DFT results

LiCrGe2O6 (P21/c) | rVV10 | G_iso: 55.4 GPa | Young's modulus (isotropic average): 141 GPa | aggregate Poisson's ratio: 0.274 | C11: 186 GPa | C12: 81.6 GPa | C13: 69.6 GPa
Ba2BiInS5 (Cmc2_1, no. 36) | revTPSS | calculated minimum direct energy gap: 1.94 eV
Ca3Fe2Si3O12 (Ia-3d) | RPBE | calculated minimum direct energy gap: 1.12 eV
Sc2Al (P6_3/mmc, no. 194) | r2SCAN | formation energy: -0.37 eV atom⁻¹
neodymium gallate (Pnma, no. 62) | rev-vdW-DF2 | V/N: 11.8 A^3/atom; vs experimental value: volume 11.44 Å³/atom (diffraction)
A15 Zr3Au | revTPSS | cell length a: 5.469 Å; vs experimental value: a = 5.482 Å (A15)
pyrite-type nickel diselenide (Pa-3, no. 205) | optB86b-vdW | longitudinal sound velocity: 4.76 km/s | transverse elastic wave velocity: 2.50 km/s | TD: 323 K; vs experimental value: Debye temperature 297 K (calorimetric, low-temperature limit)
orthorhombic heptachromium tricarbide | RPBE | V/N: 9.5 A^3/atom; vs experimental value: volume 9.63 Å³/atom (diffraction)